Benchmark for RbSnF3 (P21/c)

### Volume
| source | value | notes |
|---|---|---|
| DFT-r2SCAN | 20.5 Å³/atom | calculated |
| expt. | 20.64 Å³/atom | 296 K, diffraction |